## Co2 Fe2 Mn1 Ni7 [P-4m2, No. 115]
DFT-PBEsol results
volume: 10.7 Å³/atom

## Pd1 Sn4 [Ccce, No. 68], -1% uniaxial deformation along [001]
DFT-r2SCAN results
volume: 24.1 Å³/atom
experiment: unstrained Pd1 Sn4 (Ccce): volume 23.55 Å³/atom (diffraction)

## Li1 O8 S2 Y1 [Amm2, No. 38]
MACE-MPA-0 (machine-learned potential) results
volume: 12.1 Å³/atom

## Al1 As1 Ti1 [Fdd2, No. 43], +1.2% (001) biaxial strain
optB88-vdW results
volume: 16.4 Å³/atom